DFT results

FePb2TaO6 [Fm-3m]
functional: WC
remark: not the ground state
maximum atom-resolved spin moment: 4.023 μ_B
lab value: FePb2TaO6 (alloy, R3m): ordered moment = 3.08 μB (for Fe, 10 K, neutron powder diffraction)

LiMnF3 [Pccn]
functional: PBE+U
maximum atom-resolved spin moment: 4.583 μ_B

NaPdMnF6 [P42nm]
functional: PBE+U
maximum atom-resolved spin moment: 4.580 μ_B

Nb2Co3Ge [P63/mmc]
functional: PBE
maximum atom-resolved spin moment: 0.000 μ_B

Na2NiSiO4 [Pc]
functional: PBE+U
maximum atom-resolved spin moment: 1.800 μ_B

CuSeO4 [Cmcm], -0.75% uniaxial strain along [100]
functional: PBEsol
maximum atom-resolved spin moment: 0.635 μ_B
E(ε) − E(0): 0.305 meV/atom
uniaxial tensile stress (negative in compression): -1.002 GPa
lab value: CuSeO4 (Pnma): ordered moment = 0.9 μB (for Cu, give or take 0.1, at 7.2 K, by neutron diffraction, on a powder)

CuGaO2 [P3m1]
functional: HSE06
maximum atom-resolved spin moment: 0.106 μ_B

GeCo [Pm-3m], spins alternating (111) planes
functional: PBE
maximum atom-resolved spin moment: 0.000 μ_B
ΔE vs. the FM-initialized calculation: 66.32 meV per Co atom

NaMnAs [P4/nmm], +2.25% shear strain between [110] and [001]
functional: PBE
maximum atom-resolved spin moment: 3.429 μ_B
E(ε) − E(0): 0.712 meV/atom
shear stress: 0.519 GPa
lab value: unstrained NaMnAs (P4/nmm): ordered moment = 4.01 μB (for Mn, at 14 K, by neutron diffraction)

VSnS4 [Imma]
functional: HSE06
maximum atom-resolved spin moment: 1.106 μ_B

Eu2Re3Ru [P63/mmc]
functional: PBE+U
maximum atom-resolved spin moment: 6.630 μ_B

CsVSe2O6 [Cc]
functional: PBE+U
maximum atom-resolved spin moment: 1.890 μ_B